[r²SCAN+rVV10] InGeSe [R-3m], anion: Se: energy of hydrolysis to H2Se = 0.25 eV per H₂O
[GGA-PBEsol] hexagonal zinc sulfide [No. 181]: density = 4.67 g/cm³, energy above competing phases = 163 meV/atom [experiment: ZnS (wurtzite, P63mc): density 4 g/cm³ (293 to 298 K)]
[r²SCAN+rVV10] monoclinic RbSc13Ti6S32 [No. 10]: theoretical least direct gap = 0.57 eV
[r²SCAN+D4] trigonal bismuth telluride [No. 164]: shear modulus = 14 GPa, Young's modulus = 35 GPa [experiment: Bi2Te3 (R-3m): shear modulus 18 GPa (polycrystal, 300 K, resonant ultrasound), Young's modulus 32.4 GPa (single crystal, bulk, nanoindentation)]
[r²SCAN+rVV10] (100)-oriented cubic La3SnC surface [No. 221]: surface energy = 0.9 J/m2
[DD-RSH-CAM with spin-orbit coupling] Li2PbZn3O6 [P31m]: theoretical band gap = 3.4 eV
[r²SCAN+rVV10] CaLa7Si8Te24 [R3]: formation energy = -0.9 eV/atom
[r²SCANh] Tb2MgZrO6 [P21/c] (remark: without LO-TO splitting): highest zone-center phonon = 694 cm-1
[r²SCAN+rVV10, without spin-orbit coupling, averaged at 300 K, over all directions] Ac3TaO7 [Cmcm]: mean hole mass = 2.64 mₑ
[r²SCAN] (310)-oriented orthorhombic Pb2HfO6 surface [No. 60]: surface energy = 1.1 J/m2
[r²SCAN] trigonal KCaAu2As2 [No. 164]: bulk modulus = 50 GPa
[r²SCAN+rVV10] tetragonal LiIn3As2Te2 [No. 115]: volume = 30 Å³/atom
[r²SCAN, harmonic] tetragonal BaAg2GeS4 [No. 121]: lowest optical phonon at Γ (negative if imaginary) by r2SCAN = -12 cm⁻¹, highest phonon at Γ without the LO shift by r2SCAN = 389 cm⁻¹, lowest phonon among the waves that double the cell (negative if imaginary) by r2SCAN = 20 cm⁻¹, most imaginary phonon (negative, or 0 if there is none) by r2SCAN = -12 cm⁻¹, top of the phonon spectrum by r2SCAN = 409 cm⁻¹
[r²SCAN+U] tetragonal RbMoO(PO4)Cl [No. 129]: volume = 18 Å³/atom
[r²SCAN+rVV10] orthorhombic Mg3GeTe [No. 25]: formation energy = -0.6 eV/atom
[r²SCAN] monoclinic Pd5Te [No. 12]: volume = 16 Å³/atom
[HSEsol] cubic HgAl2O4 [No. 227]: volume = 11 Å³/atom
[r²SCAN+rVV10] ZnAl2GeSb4 [P-42m]: magnetic moment = 0.0 μB/atom
[r²SCAN] Ta2WRe4Al [I4/mmm]: magnetic moment = 0.0 μB/atom
[r²SCAN] rhombohedral LiCu4As2 [No. 166]: volume = 15 Å³/atom
[HSE] trigonal Sr2LaN2Cl [No. 164]: theoretical band gap = 2.0 eV
[r²SCAN+D4] Bi3Te4 [R-3m]: formation energy = -0.2 eV/atom
[r²SCAN] orthorhombic Zr2Re7N14 [No. 40]: density = 10.44 g/cm³, energy above competing phases = -9 meV/atom, cohesive energy = 6.20 eV/atom, states at Fermi level = 0.10 per eV per atom
[the study of doping limits (r²SCAN, against HSE06's band edges)] cubic Si9P4S12 [No. 217]: p-type doping limit above the valence-band top = 1.04 eV, n-type doping limit below the conduction-band bottom = 0.43 eV